## AuSe [P6_3mc]
r2SCAN+rVV10 results
calculated band gap Eg: 0.00 eV
observed: AuSe (β, C2/m): band gap = 0.7 eV (bulk)

## InScTe3 [P3m1]
LDA results
calculated band gap Eg: 0.28 eV

## MgO2Zn [P-4m2]
PBEsol results
calculated band gap Eg: 1.88 eV
observed: MgO2Zn (alloy, P63mc): band gap = 4.5 eV (film)

## Cr4AlSnC2 [P-6m2]
PBE+D2 results
calculated band gap Eg: 0.00 eV